First-principles data

Compound & Symmetry & Case & expt. & Theory & Volume [Å^3/atom] \\
\hline
SnSi3O8 & #65 & Cmmm site ordering & - & rigid-ion Morse (force field) & 9 \\
cubic SrTiO3 & Pm-3m & -1.5% biaxial strain in the (001) plane & unstrained SrTiO3 (Pm-3m): volume 11.91 Å³/atom (diffraction) & WC & 12 \\
BiAlO3 & #160 & (0001) in-plane biaxial strain of +3% & - & r2SCAN & 12 \\
Cs2LiLuCl6 & #166 & - & - & CHGNet 0.3.0+D3(BJ) (machine-learned potential) & 28 \\